Calculated properties

- HfSiC2 [P3m1]: DFT-PBE (remark: doubtful: the cell is unstable against strain in DFT) stiffness matrix element C11 284.8 GPa, stiffness matrix element C12 95.31 GPa, stiffness matrix element C13 94.27 GPa, stiffness matrix element C33 355.8 GPa, stiffness matrix element C44 -5.42 GPa
- tetragonal BaTiO3 [P4mm]: DFT-PBEsol ΔE<sub>f</sub> -3.19 eV/atom; vs observed: formation enthalpy -1660 kJ/mol (298 K, Barin's thermochemical tables)